At the GGA-PBEsol level, cubic ordered Ge2.5Si0.5N4 (No. 216) shows a length of lattice vector a of 8.153 Å.
According to r²SCAN, an Al-for-Ga substitution (Al_Ga) in cubic ordered In0.5Ga0.5 (No. 221) (1 in every 16 substituted) (remark: doubtful) has a mean density of states in a window of roughly ±0.4 eV centred on EF of 0.465 states/eV per atom.
As measured, HgS (F-43m) has an optical gap of 0.54 eV (film, absorption edge from transmission and reflection). According to GGA-PBEsol, the (110) surface of beta-HgS (F-43m) (22.9 Å film) (remark: doubtful: the gap is so narrow that the bands may be crossed or inverted) has a calculated smallest direct gap of 0.098 eV.
At the LDA level, the (11-20) surface plane of rhombohedral MgGaInO4 (No. 160) (8.3 Å thick film) shows a γ_surf of 1.4 J/m².
According to r²SCAN, a sheet of HfSnSe2Te2 (P2/m) (1 layer) has an electron work function of 5.7 eV.
At the GGA-PBEsol level, a (10-10) slab of Bi2LaLi3 (≈12 Å thick, Li → Ag substitution at the outermost Li sites) (remark: doubtful: the gap is so narrow that the bands may be crossed or inverted) shows a calculated electronic band gap of 0.0 eV.
At the AM05 level, a (10-10) slab of CrPdSb2 (≈7 Å thick, Sb → P substitution at the outermost Sb sites) shows a mean density of states in a window of roughly ±0.2 eV centred on EF of 0.639 states/eV per atom, an electron spin polarization in an energy window around EF of 17.15 % and a highest spin magnetic moment among all atomic sites of 2.954 μB.
At the GGA-PBE level, a neutral Zn-site vacancy (V_Zn) (site 6 of 6) in trigonal ordered ZnS0.5Se0.5 (No. 156) (36-atom supercell) shows a mean outward displacement of first-shell atoms from the defect site of -0.159 Å and a largest displacement of a host atom of 0.159 Å.
According to PET-OMat-S (machine-learned potential), a W-for-Ti substitution (W_Ti) (site 4 of 4) in monoclinic VTaTi6C4 (No. 8) (1 in every 12 substituted) has a ΔE_sub of 0.7 eV.
According to HSE06, orthorhombic Ta4PbCaLi4O14 (No. 65) (remark: doubtful: it includes the strain energy of another functional's geometry) has a mixing enthalpy with respect to I4/mmm Li2PbTa2O7 and I4/mmm Li2CaTa2O7 of 2.174 meV/atom.
According to SevenNet-0 (machine-learned potential), an Ag-for-Ti substitution (Ag_Ti) in hexagonal Ti2Zr3Si3 (No. 193) (1 in every 8 substituted) has a ΔE_sub of 1.7 eV.
At the SevenNet-0 (machine-learned potential) level, a F-for-O substitution (F_O) (site 1 of 2) in tetragonal ZrHfGe2O8 (No. 82) (1 in every 16 substituted) shows a ΔE_sub of 0.2 eV.
In the lab, BiPO4 (P21/m) shows a density of 6.323 g/cm³. At the r²SCAN level, BiPO4 (Cmcm) shows a length of lattice vector a of 6.993 Å, a lattice parameter b of 6.385 Å, a unit-cell parameter c of 7.184 Å, a theoretical density of 6.293 g/cm3, a mean nearest-neighbour (NN) spacing of 1.681 Å and a closest atom–atom distance of 1.531 Å.
At the WC level, monoclinic TiZrHfN3 (No. 5) shows a mean density of states in a window of roughly ±0.4 eV centred on EF of 0.396 states/eV per atom.
According to PET-OMAD-S (machine-learned potential), Zr4C3N (Pm-3m) has an E_f of -1.2 eV/atom.
At the rev-vdW-DF2 level, a two-dimensional crystal of monoclinic Nb2PdS6 (No. 12) (2 layers thick) shows a calculated electronic band gap of 0.0 eV.